| formula | symmetry | system | method | volume [Å³/atom] | experiment |
|---|---|---|---|---|---|
| ScGaB<sub>2</sub>N<sub>4</sub> | P-42m, No. 111 | - | SevenNet-0 (machine-learned potential) | 9.1 | - |
| W2Mo2Ru3Rh | Pm | -1.2% uniaxial strain along [100] | DFT (r2SCAN) | 14.6 | - |
| wurtzite GaN | P63mc | - | PET-OMAD-S (machine-learned potential) | 11.4 | volume 11.52 Å³/atom (diffraction) |
| CsLiNb2O6 | P4/mmm | - | MACE-MPA-0 (machine-learned potential) | 13.6 | - |
| cubic perovskite SrCoO3 | Pm-3m | - | DFT (PBEsol) | 10.8 | volume 11.23 Å³/atom (diffraction) |
| Sn₂HfRuO₆ | P4/mmm | at 4 GPa | DFT (PBEsol) | 12.6 | - |
| actinium triiodide | P6<sub>3</sub>/m, No. 176 | - | DFT (PBEsol) | 40.5 | - |
| MgMo<sub>4</sub>Al | C2/m, No. 12 | biaxially strained by -1.2% in the (001) plane | DFT (r2SCAN) | 15.9 | - |
| SnGeO4 | R-3m | - | DFT (r2SCAN) | 24.6 | - |
| BiVSe<sub>4</sub> | P3m1, No. 156 | - | PBE+D3(BJ) | 23.3 | - |
| beta-indium(II) selenide | P6<sub>3</sub>/mmc, No. 194 | - | MACE-MPA-0+D3(BJ) (machine-learned potential) | 30.4 | - |
| alpha-elemental tin | Fd-3m, No. 227 | at a pressure of 1.5 GPa | DFT (PBE) | 35.8 | Sn (Fd-3m) at ambient pressure: volume 34.19 Å³/atom (diffraction) |